Simulation summary

HSEsol predicts that a (0001)-cut slab of Ge3N4 (~8 Å thick, outermost N replaced by Sb) has a calculated bandgap energy of 1.33 eV.
HSE06 predicts that ordered Zr2.5Ti0.5Pd5 (I4mm, #107) (remark: doubtful: it includes the strain energy of another functional's geometry) has a mixing energy relative to Ti3Pd5 and Zr3Pd5 in the P4/mmm structure of 5.417 meV/atom.
r2SCAN+rVV10 predicts that BeCN2(100) surface (I-4m2, #119) (slab thickness = 5.9 Å) has a surface energy γ of 0.66 J m-2.
r2SCAN predicts that the (100) surface of GaSb (I-4m2) (10.9 Å film) has a workfunction of 4.52 eV. When GaSb (F-43m) is measured, the work function is 4 eV (single crystal, (100) face, p-type).
PBEsol gives PbMn2Cl6(11-20) surface (P-31m, #162) (slab thickness = 6.4 Å) a surface energy γ of 0.18 J m-2.
PBEsol gives LaYCo2(010) surface (Amm2, #38) (slab thickness = 8.0 Å) a workfunction of 3.00 eV.
PBEsol predicts that a neutral V_Al center in Ti2ZnAl (P4/mmm, #123) (32-atom simulation cell) has a density of states within about 0.4 eV of the Fermi energy of 0.983 states/eV per atom.
AM05 gives TaCo6Al (P4/mmm) a density of states within about 0.4 eV of the Fermi energy of 1.258 states/eV per atom, a DOS spin polarization near EF of -52.84 % and a maximum local spin moment of 1.436 μ_B.
r2SCAN predicts that a Br_I center in a sheet of ZrS2I2 (1 of 12 replaced) has an IP of 6.38 eV.
r2SCAN predicts that Ga2TeSe (P63mc) has a calculated direct band gap of 0.979 eV. As measured, GaTe0.5Se0.5 (alloy, monoclinic, C2/m) has a band gap of 1.8 eV (nanostructure, photoluminescence).
PBEsol predicts that Sc5NiAg4(110) surface (P4/mmm, #123) (slab thickness = 6.9 Å) has a surface energy γ of 1.28 J m-2.
PBEsol+D3(BJ) gives ZnP2 (Pna21, #33) an E_f of -0.19 eV atom⁻¹. When ZnP2 (phase not stated) is measured, the formation enthalpy is -24.3 kcal/mol (298 K).
PBEsol predicts that AuAg3(010) surface (Cmcm, #63) (slab thickness = 9.9 Å) has a workfunction of 4.73 eV.
rev-vdW-DF2 predicts that TaSnS3Se (P3m1, #156) has a density of states within about 0.4 eV of the Fermi energy of 0.306 states/eV per atom.
PBEsol gives a Bi_Cu center in delafossite YCuO2 (R-3m, #166) (1 of 13 replaced) (remark: doubtful: two programs disagree under PBEsol) a maximum local spin moment of 0.232 μ_B.
r2SCAN gives Sc5CoAg4 (P4/mmm) a volume per atom of 19.1 Å³ per atom.
PBEsol+SOC gives MnBSi (P21/m, #11) a density of states within about 0.2 eV of the Fermi energy of 0.177 states/eV per atom.
r2SCAN predicts that Sn3TeSe3 (P21/m, #11) has a cell parameter a of 8.954 Å, a lattice parameter b of 4.059 Å and a unit-cell parameter c of 11.68 Å.
r2SCAN gives HfZr2Fe9 (R-3m, #166) a net spin moment of 1.50 μB per atom.
SevenNet-0 (machine-learned potential) predicts that Sc6PtS2 (P-62m, #189) has a compression modulus of 105 GPa.
optB88-vdW gives a (100)-cut slab of Au3SbBi2 (film thickness ca. 14 Å, Miller–Bravais indices {11-20} in the hexagonal parent, Pb substitution at the outermost Bi positions) a workfunction of 4.21 eV.
HSE06 gives V4GeSiN2 (P-6m2, #187) a density of states within about 0.4 eV of the Fermi energy of 0.568 states/eV per atom.
HSE06 predicts that the (11-20) surface of Ni2SnSb (P-6m2) (7.8 Å film) has a density of states within about 0.2 eV of the Fermi energy of 0.565 states/eV per atom.
HISS predicts that CdMn2Br6 (P-31m, #162) has a maximum local spin moment of 4.696 μ_B.
HSE06 predicts that a neutral V_Ta center (11-fold site) in Ta5Ni4P4 (P-1, #2) (relative to the pure elements, supercell of 26 atoms) (remark: doubtful: it includes the strain energy of another functional's geometry) has a defect formation enthalpy ΔHf of 2.72 eV.
r2SCAN predicts that Zn substituting for Co in RuCo2PtAl4 (C2/m) (1 in 8) (remark: doubtful) has a density of states within about 0.4 eV of the Fermi energy of 0.243 states/eV per atom, a DOS spin polarization near EF of 15.48 %, a total spin moment ms of the cell of 2.224 μ_B and a maximum local spin moment of 0.942 μ_B.
TM predicts that La2Cu2O5 (Pbam, #55) has a density of states within about 0.4 eV of the Fermi energy of 0.249 states/eV per atom.
vdW-DF2 predicts that a Sb_Te center in ordered PbSe0.5Te0.5 (Pmmn, #59) (1 of 8 replaced) has a calculated energy gap between occupied and unoccupied states of 0.000 eV.
PBEsol gives RuCo3Ni3 (R3m) a volume per atom of 10.9 Å³ per atom.
r2SCAN+rVV10 predicts that SrCoSi (P4/nmm, #129) has a density of states within about 0.2 eV of the Fermi energy of 0.513 states/eV per atom.
r2SCAN predicts that a Sc_Ru center in CsCl-type RuAl (1 of 16 replaced) has a substitution energy E_sub of 0.39 eV.
DD-RSH-CAM predicts that KCN5O2 (Cc) has a calculated bandgap energy of 6.61 eV.